First-principles data

Formula; Symmetry; System; Functional; Remark; Result; experiment
rock-salt lithium bromide; #225; -; r2SCAN+rVV10; -; bulk modulus B0 30 GPa; bulk modulus 23.5 GPa (ultrasonic)
bismuth iron molybdate (Bi₃FeMo₂O₁₂); #15; -; revPBE; -; calculated Eg 1.45 eV; -
scheelite SrWO4; I41/a; -; r2SCAN0; -; formation energy from the elements -2.83 eV atom⁻¹; formation enthalpy -1639.7 kJ/mol (tetragonal, 298 K)
Th₂Se₅; #60; -; HSEsol; -; "a-axis lattice constant 7.918 angstrom; length of lattice vector b 10.589 angstrom; unit-cell parameter c 7.929 angstrom"; a = 7.922, b = 10.716, c = 7.938 Å (diffraction, on the paper's own axes)
rock-salt TiC; Fm-3m; -; PBE0; -; "elastic stiffness c33 561 GPa; elastic stiffness c44 210 GPa; elastic stiffness c66 210 GPa"; C44 175 GPa (cubic, single crystal, 298 K)
skutterudite iridium triarsenide; -; -; r2SCAN; -; bulk modulus B0 143 GPa; bulk modulus 150 GPa (skutterudite)
defect chalcopyrite ZnGa2S4; I-4; -; HSEsol; -; "a-axis lattice constant 5.270 angstrom; unit-cell parameter c 10.302 angstrom"; a = 5.274, c = 10.44 Å (defect chalcopyrite, 298 K, structure uncertain)
half-Heusler CdLiP; -; -; r2SCAN; -; energy of cohesion 2.58 eV atom⁻¹; -
YAG (YAG); -; -; LDA; the highest of several; Γ-point LO phonon wavenumber 856 cm^-1; -
InGdBa₂Te₅; #36; -; r2SCAN+D3; -; calculated smallest direct band-gap energy Eg,dir 1.08 eV; -
HgBa₂S₅; #62; -; HSE06; -; formation energy from the elements -1.29 eV atom⁻¹; -
SrGa2O4; P21/c; -; HSE06; -; calculated Eg 4.92 eV; SrGa2O4 (phase not stated): optical gap 4.7 eV (optical absorption)
In₂EuAs₂; #194; -; HSE06; -; volume per atom 28.1 Å3/atom; volume 27.42 Å³/atom (90 K, diffraction)
calcite CaCO3; R-3c; -; revPBE+D3; -; "shear modulus (isotropic average) 32.2 GPa; Young's modulus of a randomly oriented polycrystal 84.6 GPa; isotropic transverse contraction ratio 0.313; elastic stiffness c11 149 GPa; elastic stiffness c12 58.8 GPa; elastic stiffness c13 54.1 GPa"; shear modulus 32 GPa (calcite), Young's modulus 84 GPa (calcite, polycrystal, quasi-isotropic average), Poisson's ratio 0.31 (calcite, isotropic average), C11 148.06 GPa (calcite, single crystal, 300 K), C12 57.9 GPa (Brillouin spectroscopy), C13 53.4 GPa (calcite, single crystal, 298 K)
alpha-titanium; -; -; vdW-DF-cx; -; volume per atom 16.8 Å3/atom; volume 17.66 Å³/atom (diffraction)
orpiment (arsenic trisulfide); -; -; PET-OMat (a learned potential that was trained on PBE), at its own relaxed structure and not DFT's; -; volume per atom 29.9 Å3/atom; volume 23.14 Å³/atom (diffraction)
β-NaFeO2-type lithium gallium selenide; -; -; vdW-DF-cx; -; "a-axis lattice constant 6.880 angstrom; length of lattice vector b 8.274 angstrom; unit-cell parameter c 6.596 angstrom"; a = 6.832, b = 8.237, c = 6.535 Å (diffraction, on the paper's own axes)
zirconium trisulfide (ZrS₃); #11; -; BLYP; it relaxed far from the starting structure; calculated Eg 1.30 eV; optical gap 2.2 eV (ZrSe3 type, optical absorption)
cassiterite (tin dioxide); -; structure from r2SCAN relaxation; r2SCAN with independent particles and G0W0's gap, where absorption reaches 1 per μm; -; calculated optical (excitonic) gap 4.09 eV; band gap 3.6 eV (bulk)
strontium thiogallate (SrGa₂S₄); #70; -; PBE0; -; εs 8.7; static permittivity 14 (orthorhombic)
MgCu2-type cerium dialuminide; -; -; BEEF-vdW; -; a-axis lattice constant 7.992 angstrom; a = 8.06 Å (C15 (Cu2Mg type), diffraction)
Nb2AlC MAX phase; P63/mmc; -; r2SCAN+D4; -; volume per atom 14.5 Å3/atom; -
antifluorite potassium telluride; -; -; optB88-vdW; -; volume per atom 44.6 Å3/atom; volume 46.50 Å³/atom (diffraction)
rock-salt potassium fluoride; -; -; PBE; -; formation energy from the elements -2.71 eV atom⁻¹; formation enthalpy -134.46 kcal/mol (rock-salt)